Sc3GaAlN5 (I4mm) was studied in SCAN, where its theoretical direct band gap equals 0.753 eV. Within DFT (PBEsol), Ge4 S1 Se4 Sn1 (R3m) (uniaxial [1-100] strain of +1.5%) is found to have a ΔE vs. the undeformed cell of 1.081 meV atom⁻¹ and a σ_uniaxial (tensile > 0) of 0.914 GPa. Within HSE06 hybrid DFT, Al2 Sr1 Y1 (Fm-3m) is found to have a DOS within ~0.2 eV of EF of 0.442 states/eV per atom, a mean magnitude of the group velocity on the Fermi surface of 6.590 10⁵ m/s, a G_VRH of 31.05 GPa, a polycrystalline Young's modulus (Hill) of 75.85 GPa, a single-crystal elastic constant C11 of 63.02 GPa and a single-crystal elastic constant C12 of 36.52 GPa. Within r2SCAN meta-GGA, Cu1 Mo2 Rh1 (P4/mmm) (at the lattice parameters of Mo2RhPt) is found to have an average nearest-neighbor distance ⟨dNN⟩ of 2.715 angstrom and an average distance from the Cu site to its 12 nearest neighbors of 2.761 angstrom. Ti4GaPb (P-6m2) was studied in HSE06 hybrid DFT (remark: without LO-TO splitting), where its highest phonon wavenumber at q = 0 (without LO–TO splitting) equals 307 cm-1. layered perovskite strontium orthotitanate was studied in DFT (PBEsol), where its lowest zone-center optical phonon frequency (negative if imaginary) equals 112.8 cm-1, its direction-averaged optical dielectric constant equals 5.026, its long-wavelength index of refraction (isotropic average) equals 2.242 and its extraordinary minus ordinary refractive index equals -0.066. When it is measured, the electronic permittivity is 4.5 (powder, infrared reflectivity fit). Au3 Cd1 Y4 (P4/mmm) was studied in PET-MAD-S 1.6 (machine-learned potential), where its G_VRH equals 28.50 GPa, its polycrystalline Young's modulus (Hill) equals 76.14 GPa, its single-crystal elastic constant C11 equals 114.3 GPa, its single-crystal elastic constant C12 equals 58.46 GPa, its single-crystal elastic constant C13 equals 60.60 GPa and its single-crystal elastic constant C33 equals 106.9 GPa. Within HSE06 hybrid DFT, Pb1 S2 Se2 Si1 (C2) (at the lattice parameters of GeSiS2Se2) is found to have a theoretical bandgap energy of 1.14 eV. Within r2SCAN+SOC, Al1 Cd4 In1 Pt2 (P-6m2) is found to have a volume per atom of 19.4 Å^3/atom. Within DFT (PBEsol), Cu1 La3 N1 (P4/mmm) is found to have a theoretical bandgap energy of 0.00 eV. Se4 Tl2 Zn1 (I-42m) was studied in PET-MAD-S 1.6 (machine-learned potential), where its bulk modulus equals 32 GPa. In1 Mg1 Zr2 (Pmmm) was studied in HSE06 hybrid DFT, where its theoretical bandgap energy equals 0.00 eV. Al6 N8 Sn1 Zn1 (P-42m) was studied in rVV10, where its theoretical direct band gap equals 2.153 eV. Within HSE06+D3(BJ), SrTl2O2 (R-3m) is found to have a volume per atom of 19.8 Å^3/atom. Within DFT (PBEsol), Fe1 O3 Sc1 (R-3c) (remark: doubtful) is found to have a volume per atom of 9.3 Å^3/atom. Mn3 Ru1 Sn8 (P422) was studied in MS2 (remark: doubtful: it includes the strain energy of another functional's geometry), where its formation energy referenced to the I4/mcm phases of MnSn2 and RuSn2 equals -34.43 meV atom⁻¹.